First-principles data

[MACE-MPA-0 (machine-learned potential)] ZnMgSe2 [R-3m] (remark: without LO-TO splitting): highest zone-center phonon frequency = 247 cm-1
[DFT-PBEsol] Ni2GeSi [P21], (100) surface, film thickness 13.7 Å: mean distance to the nearest neighbour = 2.336 Å, distance between the film's outermost nuclei = 12.61 Å, shortest distance between two atoms = 2.237 Å
[DFT-PBEsol] CrTiSb2 [P-3m1]: elastic constant C33 = 137.8 GPa, elastic constant C44 = 102.0 GPa, largest spin moment on one atom = 2.357 μB, Poisson's ratio (Hill average) = 0.276, longitudinal speed of sound in a polycrystal = 4.884 km/s, transverse speed of sound in a polycrystal = 2.719 km/s
[MACE-MPA-0+D3(BJ) (machine-learned potential)] Zn2CdMgO4 [P3m1], neutral H interstitial defect (H(i)), 48-atom supercell, referenced to the pure elements: formation energy = 0.60 eV
[HSE06@PBE] GaInSe2 [P-3m1]: theoretical band gap = 1.07 eV
[LAK] Al2InP3 [Pmm2], neutral vacancy on the Al sublattice (V(Al)) (site 3 of 3), 24-atom supercell, referenced to the pure elements (remark: doubtful: it includes the strain energy of another functional's geometry): formation energy = 5.47 eV
[DFT-r2SCAN] WMoSTe3 [P3m1]: theoretical widest gap near the Fermi level = 0.409 eV, theoretical gap between filled and empty levels = 0.409 eV
[DFT-r2SCAN] ZnCd3Se2STe [Pm]: mean electron effective mass = 0.11 m_e
[PBE+U] TiSiO4 [Cmmm], (010) surface, film thickness 15.6 Å: ionization energy = 7.34 eV
[PBE+D4] Bi2TeSe2 [C2/m], sheet, 1 layer: cleavage energy = 0.42 J/m2
[r2SCAN+D3(BJ)-ATM] Ru2GeSi [P21]: theoretical widest gap near the Fermi level = 0.219 eV, theoretical gap between filled and empty levels = 0.219 eV; vs experimental value: RuSi0.5Ge0.5 (alloy, P213): band gap 0.2 eV (electrical transport)
[DFT-r2SCAN] B2NAs [C2/m], (010) surface, film thickness 6.6 Å (remark: doubtful: it includes the strain energy of another functional's geometry): surface energy = 0.34 J/m2